Task: estimate the DD-PBE0 result for In4GaAlN6 (P3, #143).
Answer: calculated widest gap near the Fermi level 1.448 eV and calculated gap between filled and empty levels 1.448 eV

Q: What does HSE06 give for a neutral As-on-Al antisite (site 2 of 2) in Ga2Al3As5 (C2) (40-atom cell) (remark: doubtful)?
A: The calculated widest gap near the Fermi level is 0.909 eV.

Q: What does HSE06 give for a Ge dopant on a Zn site (site 1 of 2) in trizinc divanadate (Cmce, #64) (1/6 substitution) (remark: doubtful)?
A: The calculated widest gap near the Fermi level is 2.623 eV.
In experiments on undoped Zn3V2O8 (Cmce), the band gap is 2.96 eV (powder, UV-vis absorption edge with integrating sphere).

Task: estimate the r²SCAN+D3(BJ)-ATM result for a Rh dopant on a Si site in zinc metasilicate ilmenite (1/8 substitution).
Answer: calculated widest gap near the Fermi level 2.897 eV